Formula  Space group  Case  Method  Remark  Highest Γ-point phonon frequency [cm-1]  experimental value
InS  C2/m  (001) plane strained biaxially by +0.5%  r2SCAN+rVV10  without LO-TO splitting  300  unstrained InS (Pnnm): highest zone-centre phonon 317.6 cm⁻¹ (single crystal, 300 K, Raman scattering)